Simulation summary

Crystal & Symmetry & Theory & Volume [Å³/atom] & measured \\
\hline
HfZr4N5 & I4/m, #87 & r2SCAN & 12.0 & - \\
elpasolite Cs2AgSbCl6 & - & r²SCAN+rVV10 & 29.9 & volume 30.32 Å³/atom (213 K, diffraction) \\
SrZn2P2 & P-3m1 & r2SCAN & 20.5 & - \\
Na2Ni3O5 & C2/m, #12 & r²SCAN+U & 9.6 & - \\
chalcopyrite BeSnP2 & - & HSE06 & 19.7 & - \\
Dy2NiIr & P2_1/m, #11 & r2SCAN & 20.4 & - \\
BaCaGe & Pnma, #62 & r²SCAN+rVV10 & 32.8 & - \\
Sr4NiRe2O12 & R-3m, #166 & r2SCAN & 12.4 & volume 12.41 Å³/atom (diffraction) \\
Bi7V8WO32 & P1, #1 & r2SCAN & 13.4 & - \\
Zr12Sn3VO32 & I-42m & r2SCAN & 11.2 & - \\
CuV(PO4)2 & P-1 & r²SCAN+U+rVV10 & 10.8 & - \\
Cd3In2S6 & P3m1, #156 & r²SCAN+rVV10 & 24.4 & - \\